First-principles data

formula, symmetry, case, observed, method, remark, result
YPd2Ge2, I4/mmm, -0.5% uniaxial strain along [100], -, vdW-DF3-opt1, -, density of states within about 0.2 eV of the Fermi level 0.528 states/eV per atom
MgZn4S2Se3, R3m, -, -, SG4, -, hole mass (harmonic mean over directions) 0.326 m_e
ordered Ir2Ge0.5Si0.5, No. 123, -, -, HSE06, -, calculated band gap 0.00 eV
Ba2AgO2Br, No. 166, -, -, PBEsol, -, calculated smallest direct gap 2.664 eV
PbZn4Se2Te3, R3m, -, -, TASK, -, mean electron effective mass 0.84 m_e
Zn2HgPI3, Pm, -, -, r2SCAN, without LO-TO splitting, highest zone-center phonon frequency 385 cm-1
La2PdCu, P4/mmm, -, -, MACE-MPA-0 (machine-learned potential), -, bulk modulus 53 GPa
Ga3AlBi3As, No. 6, -, -, TM, -, density of states within about 0.2 eV of the Fermi level 0.073 states/eV per atom
V3C2N, No. 71, +1% equibiaxial strain in (001), -, HSE06, -, volume 8.7 Å³/atom
ordered Ga0.5Al0.5P, No. 156, strained +1.2% in shear between [1-100] and [0001], -, r2SCAN, without LO-TO splitting, highest zone-center phonon frequency 443 cm-1
Sr3Y2O6, No. 139, in the unit cell of Sr3Sc2O6, -, r2SCAN+D3(BJ)-ATM, -, calculated band gap 3.57 eV
GeSe2, No. 92, -, GeSe2 (amorphous): density = 4.16 g/cm³ (293 K), HSE06, -, density 4.498 g/cm³; mean distance to the nearest neighbour 2.350 Å; lattice constant a 6.247 Å; lattice constant c 8.725 Å; mean distance from the Se site to its 2 nearest neighbours 2.375 Å
PNO, No. 9, +3% equibiaxial strain in (001), -, r2SCAN, without LO-TO splitting, highest zone-center phonon frequency 1332 cm-1
Cu3Ni4Ge2, P-3m1, -, -, HSE06, -, density of states within about 0.2 eV of the Fermi level 0.399 states/eV per atom
CdSe, No. 59, -, CdSe (P63mc): volume = 28.05 Å³/atom (diffraction), r2SCAN, -, volume 31.4 Å³/atom
Si3Ge, Fm-3m, -, -, LDA, "doubtful: the k-mesh, or the interpolation on it, may be too coarse", density of states within about 0.2 eV of the Fermi level 0.448 states/eV per atom; mean Fermi velocity 14.44 10⁵ m/s